Calculated properties

Task: estimate the MEAM (force field) result for MnFe2 [Cmcm] (remark: without LO-TO splitting).
Answer: maximum zone-center phonon frequency (no LO-TO splitting) 250 1/cm

Q: What does SevenNet-l3i5 (machine-learned potential) give for BaCuZnAs$_{2}$ [I$\bar{4}$m2] (remark: without LO-TO splitting)?
A: The maximum zone-center phonon frequency (no LO-TO splitting) is 166 1/cm.

Q: What does AM05 give for NbPt3 [Pm-3m] (remark: without LO-TO splitting)?
A: The maximum zone-center phonon frequency (no LO-TO splitting) is 174 1/cm.

Q: What does DFT (PBEsol) give for Nb$_{4}$N$_{5}$ [I4/m] (+1.5% axial strain along [100] at fixed cross-section) (remark: without LO-TO splitting)?
A: The maximum zone-center phonon frequency (no LO-TO splitting) is 664 1/cm.

Task: estimate the HSE06 hybrid DFT result for AgZn$_{2}$ [P$\bar{3}$m1] (remark: without LO-TO splitting).
Answer: maximum zone-center phonon frequency (no LO-TO splitting) 169 1/cm

Q: What does DFT (PBEsol) give for Ba$_{3}$OTe$_{2}$ [P$\bar{3}$m1] (remark: without LO-TO splitting)?
A: The maximum zone-center phonon frequency (no LO-TO splitting) is 237 1/cm.

Q: What does r2SCAN meta-GGA give for tantalum monoxide (TaO) [P4/nmm] (at the lattice parameters of VO) (remark: without LO-TO splitting)?
A: The maximum zone-center phonon frequency (no LO-TO splitting) is 690 1/cm.

Task: estimate the r²SCAN+D3(BJ) result for CrIrTe [Cmcm] ([010], [001] shear strain component = +3.6%) (remark: without LO-TO splitting).
Answer: maximum zone-center phonon frequency (no LO-TO splitting) 350 1/cm

Task: estimate the r2SCAN meta-GGA result for BaAg$_{2}$SiSe$_{4}$ [I$\bar{4}$2m] (remark: without LO-TO splitting).
Answer: maximum zone-center phonon frequency (no LO-TO splitting) 408 1/cm

Q: What does rigid-ion Morse (force field) give for zinc aluminate spinel [Fd$\bar{3}$m] (uniaxial [110] strain of -0.75%) (remark: without LO-TO splitting)?
A: The maximum zone-center phonon frequency (no LO-TO splitting) is 963 1/cm.
When unstrained ZnAl2O4 (Fd-3m) is measured, the highest zone-centre phonon is 758 cm⁻¹ (single crystal, Raman).

Q: What does r2SCAN meta-GGA give for Ti4NbC4 [I4/m] (remark: without LO-TO splitting)?
A: The maximum zone-center phonon frequency (no LO-TO splitting) is 671 1/cm.

Q: What does SevenNet-l3i5 (machine-learned potential) give for Sr2Cu [I4/mmm] (remark: without LO-TO splitting)?
A: The maximum zone-center phonon frequency (no LO-TO splitting) is 117 1/cm.

Task: estimate the r2SCAN meta-GGA result for HfCoZn [Cmcm] (uniaxial [100] strain of -0.75%) (remark: without LO-TO splitting).
Answer: maximum zone-center phonon frequency (no LO-TO splitting) 269 1/cm

Q: What does DFT (PBEsol) give for Mg$_{2}$AlGa$_{3}$O$_{8}$ [R$\bar{3}$m] ([11$\bar{2}$0], [1$\bar{1}$00] shear strain component = +3%) (remark: without LO-TO splitting)?
A: The maximum zone-center phonon frequency (no LO-TO splitting) is 693 1/cm.

Task: estimate the DFT (PBEsol) result for Na3MoO3F3 [R3] (-4.5% biaxial strain in the (0001) plane) (remark: without LO-TO splitting).
Answer: maximum zone-center phonon frequency (no LO-TO splitting) 919 1/cm

Task: estimate the r2SCAN meta-GGA result for CsAgH$_{2}$I$_{4}$ [I422] (at the lattice parameters of CsKH$_{2}$I$_{4}$) (remark: without LO-TO splitting).
Answer: maximum zone-center phonon frequency (no LO-TO splitting) 652 1/cm

Q: What does DFT (PBEsol) give for Al4NP2Bi [P-4m2] (remark: without LO-TO splitting)?
A: The maximum zone-center phonon frequency (no LO-TO splitting) is 470 1/cm.

Task: estimate the DFT (PBEsol) result for CaBi$_{2}$ZrO$_{6}$ [R3] (at 6 GPa) (remark: without LO-TO splitting).
Answer: maximum zone-center phonon frequency (no LO-TO splitting) 660 1/cm

Task: estimate the HSEsol result for WPt [P4/nmm] (remark: without LO-TO splitting).
Answer: maximum zone-center phonon frequency (no LO-TO splitting) 233 1/cm

Task: estimate the DFT (PBEsol) result for K$_{2}$CdGeSe$_{4}$ [I$\bar{4}$2m] (remark: without LO-TO splitting).
Answer: maximum zone-center phonon frequency (no LO-TO splitting) 268 1/cm

Task: estimate the HSE06 hybrid DFT result for zinc metagermanate (ZnGeO$_{3}$) [Amm2] (remark: without LO-TO splitting).
Answer: maximum zone-center phonon frequency (no LO-TO splitting) 863 1/cm

Q: What does DFT (PBEsol) give for V4CuGa [Cmmm] (remark: without LO-TO splitting)?
A: The maximum zone-center phonon frequency (no LO-TO splitting) is 292 1/cm.

Q: What does HSE06 hybrid DFT give for InAl$_{3}$P$_{2}$Sb$_{2}$ [P$\bar{4}$m2] (remark: without LO-TO splitting)?
A: The maximum zone-center phonon frequency (no LO-TO splitting) is 396 1/cm.

Task: estimate the SevenNet-l3i5 (machine-learned potential) result for SnPtO$_{4}$ [I4$_{1}$md] (remark: without LO-TO splitting).
Answer: maximum zone-center phonon frequency (no LO-TO splitting) 725 1/cm